compound & symmetry & system & functional & remark & result & lab value \\
\hline
TaW$_2$N$_3$ & R32 & on the lattice of TaNb2N3 & rSCAN & - & electronic DOS in a window of about ±0.2 eV centered on the Fermi energy 0.489 states/eV per atom & - \\
ScAlO3 & R3 & R3 order with 62% unlike pairs & DFT (PBEsol) & doubtful & orientationally averaged effective hole mass (harmonic average) 1.316 m₀ & - \\
MgZnO$_2$ & P3m1 & +0.5% biaxial strain in the (0001) plane & MACE-MPA-0 (machine-learned potential) & without LO-TO splitting & top zone-centre optical mode 502 cm^-1 & - \\
TaVS$_5$ & I4mm & at 3 GPa & optB88-vdW & - & electronic DOS in a window of about ±0.2 eV centered on the Fermi energy 0.569 states/eV per atom & - \\
Zr$_2$Cr$_2$WRe & C2/m & - & r2SCAN meta-GGA & - & electronic DOS in a window of about ±0.2 eV centered on the Fermi energy 0.513 states/eV per atom & - \\
PtRu$_3$Ge$_2$Si$_2$ & Amm2 & - & MACE-MPA-0 (machine-learned potential) & - & volume per atom 14.3 Å3/atom & - \\
Ta$_6$NbC$_7$ & R-3m & -1% biaxial strain in the (0001) plane & PET-MAD-S 1.6 (machine-learned potential) & - & E$_{strained}$ − E$_{unstrained}$ 2.456 meV atom⁻¹; mean biaxial stress (tension positive) -3.576 GPa & - \\
Ga$_2$AlP$_2$As & P3m1 & - & DFT (PBE) & - & orientationally averaged effective hole mass (harmonic average) 0.215 m₀; Hill-averaged shear modulus G$_H$ 46.39 GPa; polycrystalline Young's modulus (Hill) 114.7 GPa; C$_{11}$ 141.7 GPa; C$_{12}$ 41.35 GPa & - \\
Nb$_3$MoS$_2$Se$_6$ & P3m1 & - & GFN1-xTB (tight binding) & doubtful: it relaxed to a cell whose proportions differ from the given one's by over 8% & theoretical band gap 0.00 eV & - \\
Cs & Im-3m & - & DFT-LDA & - & electronic DOS in a window of about ±0.2 eV centered on the Fermi energy 1.280 states/eV per atom; avg. Fermi velocity v$_F$ 5.283 10⁵ m/s & - \\
ScGaGeSiO7 & P1 & -3% biaxial strain in the (001) plane & DFT-LDA & - & CBM effective mass 0.47 m₀ & - \\
Ge$_2$SSe & - & two-dimensional (2D) nanosheet & LDA (VWN) & - & orientationally averaged effective hole mass (harmonic average) 0.178 m₀ & - \\
ScPbSe$_2$I & I-4m2 & - & RPBE+SOC & - & theoretical band gap 0.44 eV & - \\
Sn$_2$SSe & Amm2 & - & DFT-LDA & - & CBM effective mass 0.21 m₀ & - \\
ScInGaN$_3$ & I4mm & - & DFT (PBE) & - & formation energy per atom -0.46 eV per atom & - \\
AlCu & Pm-3m & - & DFT (PBE) & - & electronic DOS in a window of about ±0.2 eV centered on the Fermi energy 0.344 states/eV per atom & - \\
WCoSr$_{2}$O$_{6}$ & Fm-3m, #225 & - & SCAN & - & total magnetic moment per atom 0.30 Bohr magnetons per atom & - \\
GeSb$_2$S$_2$Te$_2$ & - & two-dimensional (2D) nanosheet, +0.8% biaxial strain in its plane & DFT-LDA & doubtful & electron affinity (EA) 5.79 eV & - \\
SnC & R3m & - & PET-MAD-S 1.6 (machine-learned potential) & - & formation energy per atom 0.73 eV per atom & - \\
Er$_3$Ni$_{20}$C$_6$ & Fm-3m & - & DFT (PBE) & 4f levels left out & theoretical E$_g$ sampled on the k-grid (possibly larger than the full-zone gap, set to 0 when less than 0.1 eV) 0.00 eV & - \\
SiGe & P3m1 & at 1 GPa & DFT (PBEsol) & - & volume per atom 21.2 Å3/atom & - \\
NaInSe$_2$ & R-3m & +2.4% uniaxial strain along [1-100] & PET-OMat-S+D3(BJ) (machine-learned potential) & - & volume per atom 23.9 Å3/atom & unstrained NaInSe2 (R-3m): volume = 23.79 Å³/atom (diffraction) \\
Ba$_3$HfPb$_2$O$_9$ & P4/mmm & - & MACE-MPA-0 (machine-learned potential) & - & K$_0$ 118 GPa & - \\
CrTiS4 & Cmmm & - & PET-OMat-S (machine-learned potential) & - & formation energy per atom -0.80 eV per atom & - \\
ScTaCl$_8$ & P2 & - & PBE+D3(BJ) & - & unit-cell parameter a 6.130 angstrom; density ρ 3.175 g cm⁻³; mean nearest-neighbour distance 2.341 angstrom; lattice angle β of the conventional cell 107.4 degrees; shortest Cl nearest-neighbour distance 2.259 angstrom; distance from Cl to its farthest first-shell neighbor 2.543 angstrom & - \\
Cs$_2$HgS$_2$ & Pbam & - & r2SCAN meta-GGA & - & CBM effective mass 0.64 m₀ & - \\
In$_2$Al$_2$GaSb$_5$ & C2 & - & PET-OMat-S (machine-learned potential) & - & Hill-averaged shear modulus G$_H$ 22.95 GPa; polycrystalline Young's modulus (Hill) 58.35 GPa & - \\
SbF5 & P63/mmc & - & optB88-vdW & - & CBM effective mass 0.73 m₀ & - \\
LiCaAlF6 & P312 & - & r²SCAN+D3(BJ) & - & theoretical minimum direct energy gap 8.886 eV & LiCaAlF6 (P-31c): optical gap = 11.07 eV (VUV absorption edge at 112 nm) \\
ZrTi$_2$N$_3$ & I4/mmm & -2% biaxial strain in the (001) plane & PET-MAD-S 1.6 (machine-learned potential) & without LO-TO splitting & top zone-centre optical mode 621 cm^-1 & - \\
Al2NP & R3m & - & SevenNet-0 (machine-learned potential) & - & K$_0$ 85 GPa & - \\
rock salt SnSb & - & - & DFT (PBEsol) & - & volume per atom 28.2 Å3/atom & volume = 28.79 Å³/atom (diffraction) \\